Calculated properties

trigonal HfNbS₄ (P3̄m1)
functional: r2SCAN+rVV10
density of states within about 0.4 eV of the Fermi level: 0.337 states/eV per atom

B2 CoTi (Pm3̄m), Zn atom occupying a Ti lattice site, 1 of 16 replaced
functional: PBE
remark: doubtful
density of states within about 0.4 eV of the Fermi level: 0.892 states/eV per atom
net spin moment of the cell: 12.25 μB
largest spin moment on one atom: 1.011 μB

δ′-Ti2N (I41/amd), (001) surface, 6.6 Å film
functional: PBEsol
mean distance to the nearest neighbour: 2.037 Å
distance between the film's outermost nuclei: 4.640 Å
shortest distance between two atoms: 1.982 Å

hexagonal KSrCO₃F(112̄0) slab (P6̄m2), film 7.8 angstroms in thickness
functional: r2SCAN
surface energy: 0.5 J/m2

rhombohedral Hf₃N₂(112̄0) slab (R3m), film 9.6 angstroms in thickness
functional: PBE
mean distance to the nearest neighbour: 2.153 Å
distance between the film's outermost nuclei: 8.029 Å
shortest distance between two atoms: 2.019 Å

monoclinic Hf₂ZrS₄Se₂ (C2/m), two-dimensional (2D) nanosheet, 1 layer thick
functional: rev-vdW-DF2
ionization energy: 6.1 eV

sulvanite-type Cu₃TaS₄ (P4̄3m)
functional: PBEsol
lattice constant a: 5.436 Å
measured: a = 5.514 Å (powder)

cubic YHfNi₄ (F4̄3m)
functional: vdW-DF-C09
energy of formation: -0.4 eV/atom

triclinic HfZr₃O₈ (P1)
functional: revTPSS
calculated band gap: 4.0 eV

monoclinic CsHSO₄ (P2₁/c), Rb atom occupying a Cs lattice site, 1 of 4 replaced
functional: r2SCAN
lattice constant a: 8.093 Å
lattice constant b: 5.744 Å
lattice constant c: 10.93 Å
mean distance from the doped site to its 12 nearest neighbours: 3.238 Å
change in volume per atom: -2.700 %

SOD-MgO
functional: PBE
volume: 15 Å³/atom
measured: MgO (Fm-3m): volume = 9.34 Å³/atom (diffraction)

monoclinic BiSb₃SeTe₅(0 1 0) slab (Cm), film 4.3 angstroms in thickness
functional: PBE+D4
electron affinity: 3.5 eV